Calculated properties

Zr₂NO (space group R-3m) by r²SCAN (remark: doubtful: it includes the strain energy of another functional's geometry) → enthalpy of formation -2.3 eV atom⁻¹
trilithium nitride (Li₃N) (space group P6/mmm) by DFT-LDA → cell volume per atom 10 Å3/atom [experiment: volume 11.36 Å³/atom (diffraction)]
Ca₂In₂O₅ (space group Ima2), -0.5% isotropic strain within the (001) plane by GGA-PBE → longest In–neighbour distance in the first coordination sphere 2.272 angstrom, (001) out-of-plane strain 0.343 %
MoNi2Al (space group Fm-3m) by r²SCAN → c44 109.7 GPa, isotropic Poisson ratio (VRH) 0.389
HfNb2TaSi4 (space group Pmm2) by GGA-PBE → cell volume per atom 16 Å3/atom
CaRu₂ZrO₆ (space group R32) by MACE-MPA-0 (machine-learned potential) → cell volume per atom 11 Å3/atom
Sn₂CGe (space group R3m) by PET-MAD-S 1.6 (machine-learned potential) → Voigt–Reuss–Hill shear modulus 35.83 GPa, VRH Young's modulus 91.98 GPa, c11 115.5 GPa, c12 39.86 GPa, c13 43.29 GPa, c33 161.9 GPa
NbWTiVO₈ (space group Cm) by DFT-LDA → enthalpy of formation -2.7 eV atom⁻¹
MnFe2PtPd8 (space group Pmm2), on the lattice of MnFe2PtNi8 by r²SCAN → density of electronic states g(E) within roughly 0.4 eV on either side of the Fermi level 0.558 states/eV per atom, spin polarisation near the Fermi level -25.96 %, maximum local spin moment 3.668 μ_B
MnFe₂Pd₃Ni₆ (space group Pmm2), +1.6% isotropic strain within the (001) plane by PET-OMat-S (machine-learned potential) → energy relative to the unstrained structure 4.030 meV per atom, avg. in-plane stress (+ = tension) 3.125 GPa
GaAlAs2 (space group Ima2) by PET-MAD-S 1.6 (machine-learned potential) → enthalpy of formation -0.5 eV atom⁻¹
LiLaSnP₂ (space group Pmmm) by GGA-PBE → density of electronic states g(E) within roughly 0.2 eV on either side of the Fermi level 0.303 states/eV per atom